Simulation summary

crystal & symmetry & case & experimental value & theory & remark & result \\
\hline
ordered Sc0.5Ga0.5N & R-3m & uniaxially strained by +1.5% along [0001], zero transverse strain & - & DFT (PBE) & - & average electron effective mass 0.52 m0 \\
CoO5ScSr2 & Ima2 & - & - & PBE+U & - & average volume per atom 14.5 A^3/atom \\
ordered Mg0.2Zn0.8S & Cm & same cell size and shape as CdZn4S5 & - & DFT (PBE) & - & hole eff. mass (directional harmonic avg.) 0.465 m0 \\
Na3PS2Se2 & Cc & ordered Cc structure & - & LAK & doubtful: it includes the strain energy of another functional's geometry & heat of formation -1.00 eV per atom \\
Fe3PtNi8 & Pmmm & -1.5% biaxial strain in the (100) plane & - & PET-OMat-S (machine-learned potential) & - & average volume per atom 11.3 A^3/atom \\
N4NbRuZr2 & Cmmm & - & - & DFT (PBEsol) & - & average volume per atom 11.0 A^3/atom \\
willemite-II trisilicon tetranitride & - & +1.2% uniaxial deformation along [111] & unstrained Si3N4 (P63/m): volume 10.39 Å³/atom (150 K, diffraction) & DFT (PBE) & - & average volume per atom 9.8 A^3/atom \\
CrGe2MoTe6 & - & 2D form, biaxial strain ε_∥ = -1% & - & DFT (PBE) & - & largest atomic spin magnetic moment 3.125 Bohr magnetons; ΔE vs. the undeformed cell 1.915 meV per atom; average in-plane stress (tensile positive) -0.650 N/m \\
BaCrFeO4 & Cm & - & - & r2SCAN meta-GGA & - & magnetic moment 0.00 μB per atom \\
SiV & Pnma & - & - & LAK & doubtful: it includes the strain energy of another functional's geometry & heat of formation -0.38 eV per atom \\
3R-tungsten(IV) sulfide & R3m & (10-10) in-plane biaxial strain of -2% & unstrained WS2 (3R, R3m): smallest direct gap 2.06 eV (77 K, A exciton transition energy, exciton binding not added) & SCAN & - & theoretical minimum direct band gap 2.032 eV \\
NbO6Pb2Sc & Amm2 & (100) in-plane biaxial strain of -1% & unstrained NbO6Pb2Sc (alloy, Pm-3m): band gap 3.2 eV (optical absorption edge) & HSEsol & - & theoretical minimum direct band gap 3.824 eV \\
PtBi2 & P31m & - & PtBi2 (Pa-3): volume 25.08 Å³/atom (diffraction) & SevenNet-l3i5 (machine-learned potential) & - & average volume per atom 27.0 A^3/atom \\
Al6AsP3Sb2 & Pm & - & - & DFT (PBEsol) & doubtful & average electron effective mass 0.34 m0 \\
C2GeSn2 & Imm2 & at a pressure of 1.5 GPa & - & DFT-LDA & doubtful: the average over energy may be far from the value at the Fermi level itself, and can even change the other way & density of electronic states g(E) within roughly 0.2 eV on either side of the Fermi level 0.302 states/eV per atom \\
ordered WS0.5Se0.5Te & P3m1 & - & - & HSE06@PBE & - & theoretical minimum direct band gap 1.497 eV \\
K4P2Zn & R-3m & (0001) biaxial strain, ε_∥ = +4.5%, ε_⊥ = 0 & - & DFT (PBEsol) & doubtful & ΔE vs. the undeformed cell 16.42 meV per atom \\
Br2F2PbSn & P4mm & same cell size and shape as PbSnF2Cl2 & - & GLLB-SC & - & theoretical minimum direct band gap 3.717 eV \\
NbSSe3W & P3m1 & - & - & r2SCAN+rVV10 & - & heat of formation -0.86 eV per atom \\
N2TaW & P3m1 & - & - & DFT (PBE) & - & average volume per atom 12.6 A^3/atom \\
ordered InTe0.5S0.5 & Fmmm & +1.6% uniaxial deformation along [001] & - & r2SCAN meta-GGA & - & ΔE vs. the undeformed cell 0.749 meV per atom; σ (uniaxial, tension positive) 0.504 GPa \\
GaIn2S9Sb3 & - & 2D form & - & DFT (PBEsol) & doubtful & conduction band minimum below the vacuum level 4.61 eV \\
Al3In & I4/mmm & - & - & RPBE & - & average volume per atom 19.7 A^3/atom \\
tungstic oxide & P-42_1m & (001) in-plane biaxial strain of +1.2% & unstrained WO3 (P21/c): electron mass 0.9 m_e (298 K, approximate value) & DFT (PBE) & doubtful & average electron effective mass 0.43 m0 \\
HfCd & P4/nmm & - & - & DFT (PBE) & - & average volume per atom 21.8 A^3/atom \\
MgCdSe2 & P3m1 & - & - & DFT (PBE) & - & average volume per atom 28.2 A^3/atom \\
CHf4N2 & I4/mmm & - & - & SevenNet-0 (machine-learned potential) & - & Hill shear modulus 84.20 GPa; modulus of elasticity (Hill average) 222.6 GPa; c11 395.3 GPa; c12 132.1 GPa; c13 122.5 GPa; c33 336.1 GPa \\
Ba3Nb2O9Sr & P-3m1 & +1% uniaxial deformation along [0001] & unstrained Ba3Nb2O9Sr (P63/mmc): volume 16.33 Å³/atom (diffraction) & DFT (PBEsol) & - & average volume per atom 15.6 A^3/atom \\
ordered Si0.5Ge0.5 & P3m1 & - & - & SevenNet-l3i5 (machine-learned potential) & - & c44 36.61 GPa \\
AgAuBiPd & R-3m & at a pressure of 10 GPa & - & DFT (PBE) & - & density of electronic states g(E) within roughly 0.2 eV on either side of the Fermi level 0.281 states/eV per atom \\
Ga2Li & P6/mmm & - & - & SevenNet-0 (machine-learned potential) & - & c44 7.40 GPa; isotropic Poisson ratio (VRH) 0.392; polycrystalline P-wave velocity 3.345 km s⁻¹; S-wave velocity of the polycrystalline material 1.408 km s⁻¹; Debye temperature (elastic) 184.7 K \\
InLa2Ni2 & P4/mbm & - & - & DFT (PBEsol) & - & density of electronic states g(E) within roughly 0.2 eV on either side of the Fermi level 0.653 states/eV per atom \\